DFT-HSE06 gives monoclinic BS3Y (No. 12) (biaxially strained by +2.25% in the (001) plane) a theoretical band gap of 2.20 eV.
DFT-r2SCAN gives monoclinic zinc pyroarsenate (No. 12) (under an applied pressure of 15 GPa) a volume of 10.7 Å³/atom. In the lab, Zn2As2O7 (C2/c) at ambient pressure shows a volume of 12.13 Å³/atom (240 K, diffraction).
optB88-vdW gives orthorhombic Nb4SeTe (No. 74) a volume of 21.6 Å³/atom.
HSE03 gives GaAl2N3 (P63mc) (-0.5% biaxial strain in the (0001) plane) a theoretical band gap of 4.36 eV. Experiment gives GaAl2N3 (alloy, P63mc) a band gap of 4.87 eV (film, optical transmittance and reflectance).
DFT-r2SCAN predicts that zinc-blende BeS (F-43m) (-3% biaxial strain in the (001) plane) has an energy relative to the unstrained cell of 15.64 meV/atom and a mean in-plane stress, positive in tension of -5.944 GPa.
DFT-PBEsol gives rhombohedral CoO12Sc6 (No. 148) (remark: without LO-TO splitting) a highest zone-center phonon frequency of 660 cm-1.
DFT-PBEsol predicts that Nb3Au (Cmmm) has a volume of 17.3 Å³/atom. Experiment gives Nb3Au (Pm-3n) a volume of 17.56 Å³/atom (diffraction).
DFT-PBEsol gives Al4AuCu (I422) (on the lattice of Mg4AuCu) (remark: doubtful) a density of states within about 0.2 eV of the Fermi level of 0.410 states/eV per atom.